Calculated properties

1. Fe$_{2}$Pt (space group No. 12), at 6 GPa: DFT (r2SCAN) magnetic moment per atom 2.02 μB/atom
2. PtNi$_{4}$ (space group No. 87), +2.4% biaxial strain in the (001) plane: BLYP magnetic moment per atom 0.56 μB/atom
3. GaCoF$_{6}$ (space group No. 148), at 2.5 GPa: DFT-LDA magnetic moment per atom 0.50 μB/atom
4. FeCo5Ga2 (space group I4/mmm), +2% uniaxial strain along [100]: DFT (PBEsol) magnetic moment per atom 1.14 μB/atom
5. Pt$_{4}$Ni$_{5}$ (space group No. 139), +1.6% biaxial strain in the (001) plane: DFT (PBEsol) magnetic moment per atom 0.49 μB/atom
6. Co$_{2}$NiCu (space group No. 11), +1.5% uniaxial strain along [100]: DFT (PBEsol) magnetic moment per atom 0.92 μB/atom
7. full-Heusler MnCo$_{2}$Si, -2.4% biaxial strain in the (001) plane: DFT (r2SCAN) magnetic moment per atom 1.25 μB/atom; vs experiment: unstrained MnCo2Si (L2_1 full Heusler, Fm-3m): saturation moment per atom 1.268 μB (4 K, neutron diffraction)
8. Fe3Rh2PdNi6 (space group Pmm2): DFT (PBEsol) magnetic moment per atom 1.18 μB/atom